Computed values

In the lab, MnSe2 (cubic, Pa-3) shows an ordered moment of 5 μB (for Mn, 4.2 K). When trigonal MnSe₂ (#164) (parallel spin alignment) is calculated with LDA+SOC, the largest spin moment on one atom is 2.633 μB and the largest orbital moment on one atom, in size is 0.027 μB.
Experimentally, CsYbF3 (Pm-3m) has a = 4.613 Å (powder). We ran r2SCAN meta-GGA on cubic CsYbF₃ (#221) and found that its lattice constant a is 4.426 Å, its density is 6.950 g/cm³ and its mean distance to the nearest neighbour is 2.396 Å.
In experiments on ScCl3 (R-3), the volume is 26.11 Å³/atom (293 K, diffraction). When orthorhombic ScCl₃ (#59) is calculated with rev-vdW-DF2, the volume is 25 Å³/atom.
When rhombohedral WO₂ (#160) is calculated with rev-vdW-DF2, the elastic constant C33 is 54.79 GPa, the elastic constant C44 is 11.82 GPa and the Poisson's ratio (Hill average) is 0.260.
We ran HSE06 hybrid DFT on LiGaCl4 (I-4) and found that its theoretical band gap is 6.4 eV.
We ran B3LYP on Ba3Hf2S7 (I4/mmm) (+3.6% shear strain between [110] and [001]) and found that its theoretical band gap is 1.9 eV.
When orthorhombic Ba₂CaAs₂ (#72) is calculated with r2SCAN meta-GGA, the electron effective mass is 0.35 m_e.
We ran DFT (PBEsol) on Co2NiCu (P21/m) (+1.5% uniaxial strain along [100]) and found that its theoretical band gap is 0.0 eV.
We ran evGW@r²SCAN on monoclinic PbTi₄O₉ (#5) (at the lattice parameters of PbGe₄O₉) and found that its theoretical smallest direct gap is 5.766 eV.
Experiment gives Ca2CdSb2 (Pnma) a volume of 29.25 Å³/atom (120 K, diffraction). When orthorhombic Ca₂CdSb₂ (#36) is calculated with r2SCAN meta-GGA, the volume is 30 Å³/atom.
We ran DFT (PBEsol) on LaSn (Cmcm) (+3% shear strain between [100] and [010]) and found that its density of states within about 0.2 eV of the Fermi level is 0.836 states/eV per atom, its mean Fermi velocity is 3.222 10⁵ m/s, its energy relative to the unstrained cell is 2.270 meV/atom and its shear stress is 0.782 GPa.
We ran PET-OMAD-S (machine-learned potential) on La5ScP6 (C2/m) and found that its volume is 26 Å³/atom.
When rhombohedral TiNb₂Mo₄ (#160) is calculated with PET-OMAD-S (machine-learned potential), the lowest optical phonon at the zone centre (negative if imaginary) is 20.24 cm⁻¹.
We ran DFT (PBEsol) on trigonal KLiIrCl₆ (#149) and found that its volume is 26 Å³/atom.
When tetragonal CaMoS₄ (#88) is calculated with rMS-RPBEl (remark: doubtful: it includes the strain energy of another functional's geometry), the formation energy is -0.8 eV/atom.
When CuCo7 (P-6m2) is calculated with BEEF-vdW (remark: doubtful: it includes the strain energy of another functional's geometry), the formation energy is 0.1 eV/atom.
When Cr2GaN (P63/mmc) is measured, the ordered moment is 1.56 μB (for Cr, 6 K, neutron powder diffraction). When Cr2GaN (R-3m) is calculated with DFT (PBEsol), the density of states within about 0.2 eV of the Fermi level is 1.048 states/eV per atom, the mean Fermi velocity is 2.399 10⁵ m/s, the spin polarisation near the Fermi level is -14.98 %, the largest spin moment on one atom is 0.321 μB and the energy relative to the P63/mmc structure is 32.25 meV/atom.
We ran mTASK on rhombohedral CsFeF₆ (#166) and found that its largest spin moment on one atom is 2.799 μB.
When monoclinic Sn₄Ge₂S₃Te₃ (#10) (1.5 GPa) is calculated with r2SCAN meta-GGA, the volume is 26 Å³/atom.
As measured, Li2GeF6 (P321) has a volume of 10.48 Å³/atom (diffraction). When rhombohedral Li₂GeF₆ (#146) is calculated with PET-MAD-S 1.6 (machine-learned potential), the volume is 11 Å³/atom.
We ran AK13 on C6H6In2F2O4 (P-1) (remark: doubtful) and found that its hole mass (harmonic mean over directions) is 4.899 m_e.
When CaNiSi3 (Cmmm) is calculated with r2SCAN meta-GGA, the lattice constant a is 3.903 Å, the lattice constant b is 21.27 Å, the lattice constant c is 4.018 Å, the density is 3.645 g/cm³ and the mean distance to the nearest neighbour is 2.426 Å.
We ran MACE-MPA-0 (machine-learned potential) on rhombohedral CsYbO₂ (#166) (remark: doubtful: it relaxed to a cell whose proportions differ from the given one's by over 8%) and found that its volume is 19 Å³/atom.
When tetragonal Tl₂NbO₃F (#107) is calculated with vdW-DF2, the hole mass (harmonic mean over directions) is 1.863 m_e.
When TaFe2 (Fd-3m) is calculated with BLYP, the magnetic moment is 0.9 μB/atom.
When scheelite-type SrMoO4 (I41/a) (at 4 GPa) is calculated with DFT-LDA, the theoretical smallest direct gap is 3.820 eV.
When monoclinic Rb₂SrCaAsP (#6) (uniaxial [100] strain of +3%) is calculated with PBEsol+D3, the theoretical band gap is 1.1 eV.
When rhombohedral BaCdPCl (#160) is calculated with TM, the formation energy is -1.2 eV/atom.
We ran SOGGA11 on tetragonal CdHgSi₂P₄ (#82) and found that its hole mass (harmonic mean over directions) is 0.243 m_e.
When tetragonal BaRu₂BiP (#107) is calculated with rSCAN, the density of states within about 0.2 eV of the Fermi level is 0.449 states/eV per atom.
When trigonal Sn₄S₅Te₃ (#156) is calculated with rev-vdW-DF2, the volume is 26 Å³/atom.
We ran DFT-LDA on tetragonal CrMoO₆ (#123) and found that its density of states within about 0.2 eV of the Fermi level is 0.488 states/eV per atom.